When tetragonal Na3BiO4 (I-42m) is calculated with DFT-r2SCAN, the K_0 is 46 GPa.

We ran PET-OMAD-S (machine-learned potential) on hexagonal LiNa2CuSe2 (P-6m2) and found that its K_0 is 34 GPa.

When rock-salt YS (Fm-3m) is calculated with PW91, the K_0 is 95 GPa. When YS (Fm-3m) is measured, the bulk modulus is 93 GPa (powder, high-pressure energy-dispersive XRD).

When CaTiO2Se (P3m1) is calculated with MACE-MPA-0 (machine-learned potential), the K_0 is 103 GPa.